First-principles data

* layered lithium chromium oxide: r2SCANh maximum local magnetic moment 2.41 Bohr magnetons, saturation magnetisation μ_0M_s 0.00 T, energetic preference for ferromagnetism over the lowest-lying alternative ordering -49 meV per magnetic atom; vs expt.: ordered moment 2.68 μB (for Cr, give or take 0.13)
* barium rhodate (P63/mmc, no. 194): r²SCAN first-step weight loss due to O2 release 1.4 %
* LiMn6Bi6 (P-62m, no. 189), double counting: fixed, kelvin: 600: PBEsol+DMFT at 600 K with a fixed double counting, paramagnetic Eg (DMFT, paramagnetic) 0.0 eV, largest long-lived local moment along one axis in paramagnetic DMFT 3.7 Bohr magnetons, largest equal-time local moment ⟨m_z²⟩^(1/2) from dynamical mean-field theory (DMFT) 3.77 Bohr magnetons
* BaCu2H (P3m1): r²SCAN enthalpy of formation -0.05 eV atom⁻¹